How well do first-principles methods describe HoMo6S8 (R-3)?

### Volume
| source | value | notes |
|---|---|---|
| measured | 17.87 Å³/atom | diffraction |
| DFT-r2SCAN | 18.09 Å³/atom | calculated |
| DFT-PBE | 18.16 Å³/atom | calculated |
| r²SCAN+rVV10 | 17.82 Å³/atom | calculated |